Calculated properties

- InTeI, Sb atom occupying a Te lattice site in a sheet, 25% Sb substitution: PBE (remark: doubtful) work function 5.6 eV
- VNbSe<sub>4</sub> (space group #14): PBEsol V/N 20 Å^3/atom
- Hf<sub>2</sub>TaC<sub>3</sub> (space group #139), neutral Hf-site vacancy, 30-atom simulation cell: PBE electronic density of states near the Fermi level (within about 0.4 eV) 0.247 states/eV per atom
- orthorhombic GeS (space group Pnma): rev-vdW-DF2 V/N 21 Å^3/atom [experiment: volume = 20.48 Å³/atom (diffraction)]
- Pt<sub>2</sub>GeSi (space group #51), (100) face, 5.0 Å slab: PBE average distance from each atom to its closest neighbor 2.458 Å, film thickness measured between the outermost atomic centers 2.599 Å, shortest interatomic distance d<sub>min</sub> 2.439 Å
- InGaZnO<sub>4</sub> (indium gallium zinc oxide) (space group #160), (11-20) face, 6.7 Å slab: HSE06+D3(BJ)-ATM calculated E<sub>g</sub> (direct) 3.134 eV [experiment: bulk InGaZnO4 (R-3m): band gap = 3.5 eV (single crystal)]
- rock-salt hafnium(III) nitride, (001) face, 11.3 Å slab: PET-OMAD-S (machine-learned potential) γ<sub>surf</sub> 1.4 J/m²
- Pt<sub>3</sub>Au<sub>2</sub>Cu (space group #12), (100) face, 12.7 Å slab: PBEsol calculated energy band gap 0.0 eV
- Pb2Sn2Se3S, sheet: PBEsol mean 2D Young's modulus 52.31 N/m
- As<sub>2</sub>Se<sub>3</sub> (diarsenic triselenide) (space group #12): revTPSS (remark: doubtful: it includes the strain energy of another functional's geometry) formation energy from the elements -0.1 eV/atom [experiment: As2Se3 (phase not stated): formation enthalpy = -102.51 kJ/mol (single crystal, 298.15 K)]
- Na<sub>2</sub>ZnBr<sub>4</sub> (space group #62), neutral Br-site vacancy (site 1 of 3), 28-atom supercell, referenced to the pure elements: PBEsol formation energy E<sub>f</sub> 3.4 eV
- Sb<sub>4</sub>S<sub>3</sub>Te<sub>3</sub> (space group #12), (010) face, 6.1 Å slab: PET-OMat-S (machine-learned potential) γ<sub>surf</sub> 0.3 J/m²